Computed values

1. PrCr12C6 (R-3m): PBE cell volume per atom 10.5 A^3/atom
2. TiWO5 (I4mm), at 20 GPa: SevenNet-0 (machine-learned potential) cell volume per atom 14.9 A^3/atom
3. ZnIn2Te4 (I-4), at 1.5 GPa: PET-OMat-S (machine-learned potential) cell volume per atom 33.4 A^3/atom
4. TiHfCN (R3m): WC cell volume per atom 10.9 A^3/atom
5. BeZn$_3$S$_4$ (P3m1): r2SCAN cell volume per atom 18.3 A^3/atom
6. Hf$_2$Zr$_3$O$_{10}$ (C2/m): SevenNet-l3i5 (machine-learned potential) cell volume per atom 11.2 A^3/atom
7. InAlPAs (Pmm2): PBE cell volume per atom 24.8 A^3/atom
8. BaGdAuSe$_3$ (Cmcm): PBE+U cell volume per atom 27.6 A^3/atom; vs measured: volume 26.25 Å³/atom (diffraction)